Simulation summary

Within PBEsol, K₂NiF₆ in Fm-3m is found to have an E_f of -2.37 eV per atom. Experiment gives it a formation enthalpy of -1963 kJ/mol (at 298 K, by solution calorimetry). Nb3N5 in Cmcm was studied in PBEsol, where its theoretical lowest direct bandgap equals 1.001 eV. ScInO₃ in R32 ((0001) in-plane biaxial strain of -4.5%) was studied in PBE, where its theoretical Eg equals 3.20 eV. InGaAl2P4 in P3m1 (P3m1 order with 20% unlike pairs) was studied in PBE (remark: doubtful: it includes the strain energy of another functional's geometry), where its energy measured from that of the P3m1 ordering with an unlike-pair fraction of 40% equals 1.829 meV atom⁻¹. ScInAl2O6 in P-3m1 (-1% uniaxial strain along [11-20]) was studied in PBEsol, where its theoretical lowest direct bandgap equals 3.117 eV. Within r2SCAN+D4, Ca₃Ga in Fm-3m (P = 6 GPa) is found to have a theoretical Eg of 0.00 eV. Within PBE, KAuS₅ in Ibam (applied [010]–[001] shear of +1.2%) (remark: doubtful: the differences between the cells may be largely numerical noise or rounding) is found to have an effective mass of electrons of 0.93 mₑ. ordered Mg₀.₅Zn₀.₅O in P3m1 was studied in r2SCAN, where its V/N equals 9.5 Å³ per atom. Within PBE, ScGe₂TaO₆ in Fm-3m (P = 8 GPa) is found to have a V/N of 12.4 Å³ per atom. Within WC, ZrTi₂SnO₈ in Imm2 is found to have a hole effective mass mh* harmonically averaged over directions of 1.922 mₑ. Within PBEsol, W₂MoO₉ in Cmmm ((001) in-plane biaxial strain of +1.5%) is found to have a first-shell O bond distance (max.) of 1.929 Å and an εzz (z normal to the (001) plane) of -0.171 %. PbNbAsO6 in P312 was studied in GW (G₀W₀@PBE), where its theoretical lowest direct bandgap equals 2.780 eV. Ga2SbF in R-3m was studied in PBEsol, where its E_f equals -0.64 eV per atom. Within PBE, Ga2Al2Sb3As in R3m (+1% biaxial strain in the (11-20) plane, other dimensions held) is found to have a total energy per atom referenced to zero strain of 2.022 meV atom⁻¹ and an avg. in-plane stress (+ = tension) of 1.159 GPa. SrSbSe₂F in P4/nmm ((001) in-plane biaxial strain of -2.4%) was studied in r2SCAN+D3(BJ), where its total energy per atom referenced to zero strain equals 11.09 meV atom⁻¹ and its avg. in-plane stress (+ = tension) equals -3.242 GPa. Within r2SCAN, Heusler MnCo2Si in Fm-3m (at 5 GPa) is found to have a net spin moment of 1.25 μB/atom. When MnCo2Si (L2_1 Heusler, Fm-3m) at ambient pressure is measured, the saturation moment per atom is 1.23 μB.